rMS-RPBEl run on Mg4Cu4AsP3 (I4mm) finished: volume per atom = 15.5 Å3/atom
DFT-PBEsol run on Ti3Ir2Si3 (P-62m), keeping the Ti3Ir2Ge3 lattice finished: N(E) within ~0.2 eV of EF = 0.743 states/eV per atom
PBE0-1/3+SOC run on Pt2Ge2TeS (P21), at a pressure of 10 GPa finished: volume per atom = 17.5 Å3/atom
CAM-B3LYP+SOC run on In2Ga2AlAs5 (R3m) finished: calculated Eg^dir = 2.839 eV
DFT (r2SCAN) run on alpha-AgGaO2, [1-100]–[11-20] shear strain: +6.75% finished: energy relative to the unstrained structure = 14.27 meV per atom, σ_shear = 5.587 GPa
r²SCAN-L run on Tl2Te (P-3m1) finished: volume per atom = 37.3 Å3/atom [lab value: Tl2Te (C2/c): volume 32.68 Å³/atom (293 K, diffraction)]
r²SCAN+D3(BJ) run on LaIrH6 (R-3m) finished: calculated bandgap = 3.01 eV
optB86b-vdW run on Bi2SSe2 (R-3m) finished: softest optical mode frequency at q = 0 (negative if unstable) = 41.03 1/cm
MACE-MPA-0 (machine-learned potential) run on K3SbTe3 (R3m) finished: formation enthalpy = -0.78 eV/atom
DD-r²SCANH+SOC run on AgNCO (R-3), at a pressure of 4 GPa finished: calculated Eg^dir = 5.404 eV
DFT-PBEsol run on ScAsS3 (R3c) finished: formation enthalpy = -1.00 eV/atom
DFT (r2SCAN) run on Sr2AgCuS4 (C2/m) finished: G_VRH = 18.26 GPa, VRH Young's modulus = 48.94 GPa, isotropic Poisson ratio (VRH) = 0.340, polycrystalline P-wave velocity = 4.284 km s⁻¹, transverse sound velocity vt of the polycrystalline aggregate = 2.110 km s⁻¹
DFT-PBEsol run on YNbO4 (I41/amd), +3% shear strain between [100] and [001] (remark: without LO-TO splitting) finished: highest-frequency Γ mode without LO–TO splitting = 897 1/cm [lab value: unstrained YNbO4 (M fergusonite (monoclinic), C2/c): highest zone-centre phonon 832 cm⁻¹ (Raman-active modes only, Raman spectroscopy)]
DFT-PBEsol run on Cs3RbAu2P2 (Pm) (remark: without LO-TO splitting) finished: highest-frequency Γ mode without LO–TO splitting = 303 1/cm
r²SCAN+D3(BJ) run on KRbTl2O2 (Cm) finished: static dielectric constant = 9.4
hybrid DFT (HSE06) run on Ti2BC (Amm2) finished: N(E) within ~0.2 eV of EF = 0.270 states/eV per atom, mean magnitude of the group velocity on the Fermi surface = 5.552 10⁵ m/s, G_VRH = 231.9 GPa, VRH Young's modulus = 535.8 GPa, isotropic Poisson ratio (VRH) = 0.155, polycrystalline P-wave velocity = 10.57 km s⁻¹